Computed values

Calculations on Sr2CaO3 (P-3m1) with PBEsol yield a volume per atom of 16 Å³ per atom. With HSE03, we obtain for In4AlP5 (Imm2) a calculated E_gap of 1.6 eV. In experiments on Al0.2In0.8P (P63mc), the band gap is 1.8 eV (nanostructure, 300 K, broad cathodoluminescence peak assigned to the shell). Calculations on SbAl3P4 (P3m1) with PBEsol yield a volume per atom of 23 Å³ per atom. With evGW0@r2SCAN, we obtain for RbIO3 (Pmn21) a calculated E_gap of 4.1 eV. In the lab, RbIO3 (R3m) shows an optical gap of 4.0 eV (at an unstated temperature). With HSE06, we obtain for Ga6P2As3Sb (P-4m2) (+1% (001) biaxial strain) an a of 4.060 Å, a c-axis lattice parameter of 16.92 Å, a calculated density of 4.924 g/cm³, an average nearest-neighbor distance of 2.453 Å, a d_min(Sb–first shell) of 2.596 Å and a longest Sb bond length in the first coordination shell of 2.596 Å. Calculations on Rb2CdI3Cl (Immm) with r2SCAN (remark: doubtful) yield a direction-averaged hole mass mh (harmonic mean) of 1.413 m0. With PBEsol, we obtain for In5Ga2P5As2 (R3m) (+0.75% (0001) biaxial strain) (remark: without LO-TO splitting) a maximum zone-center phonon frequency (no LO-TO splitting) of 356 cm-1. Calculations on 9R-BaRuO3 (R-3m) (uniaxial [0001] strain of +0.8%) with r2SCAN (remark: without LO-TO splitting) yield a maximum zone-center phonon frequency (no LO-TO splitting) of 646 cm-1. Experimentally, unstrained BaRuO3 (9-layer polytype, R-3m) has a highest zone-centre phonon of 625 cm⁻¹ (single crystal, 300 K, Raman scattering). With r2SCAN, we obtain for LuPtP (P-6m2) (lattice fixed to that of YPtP) a density of states within about 0.2 eV of the Fermi energy of 0.334 states/eV per atom and a Fermi-surface average of vF of 6.404 10⁵ m/s. With r2SCAN, we obtain for TaNiCuAl (F-43m) (remark: without LO-TO splitting) a maximum zone-center phonon frequency (no LO-TO splitting) of 292 cm-1. Calculations on YAgAu2 (I4/mmm) with BEEF-vdW yield a volume per atom of 21 Å³ per atom. Calculations on MgGeAs2 (Pna21) with PBEsol yield an E_form of -0.2 eV/atom.